First-principles data

zinc-blende gallium(III) arsenide (F-43m, #216) (at 8 gigapascals) was studied in LDA, where its volume equals 20.5 Å³ per atom. Measurements on GaAs (F-43m) at ambient pressure find a volume of 22.59 Å³/atom (diffraction). L12 TiPd3 (Pm-3m, #221) was studied in PET-OMAD-S (machine-learned potential), where its volume equals 14.5 Å³ per atom. Experiment gives TiPd3 (Pm-3m) a volume of 13.94 Å³/atom (diffraction). Within PBEsol, Ti2InC (P63/mmc) (at 10 GPa) is found to have a volume of 13.8 Å³ per atom. rhombohedral ScGaN2 (R-3m, #166) (+2% isotropic strain within the (0001) plane) was studied in PBEsol, where its volume equals 10.6 Å³ per atom. Within r2SCAN, L12 Ag3Au (Pm-3m) is found to have a volume of 17.3 Å³ per atom. SiGe (P-6m2) (+2.4% biaxial strain in the (0001) plane) was studied in Tersoff (force field), where its volume equals 22.1 Å³ per atom. trigonal LaSi2Ge2 (P-3m1, #164) was studied in MACE-MPA-0 (machine-learned potential), where its volume equals 21.8 Å³ per atom. Within RPBE, cubic BaF2 (Fm-3m) is found to have a volume of 21.3 Å³ per atom. When it is measured, the volume is 19.86 Å³/atom (diffraction). Within TPSS, B1 barium selenide (at 1 gigapascals) is found to have a volume of 35.8 Å³ per atom. Experimentally, BaSe (Fm-3m) at ambient pressure has a volume of 35.94 Å³/atom (diffraction). trigonal HfSiC2 (P3m1, #156) (uniaxial strain ε = +2% along [1-100]) was studied in LDA, where its volume equals 12.8 Å³ per atom. antifluorite rubidium telluride (Fm-3m, #225) was studied in r2SCAN, where its volume equals 52.2 Å³ per atom. Within PBEsol, monoclinic Tl2Bi2Te3Se (Cm, #8) is found to have a volume of 32.4 Å³ per atom.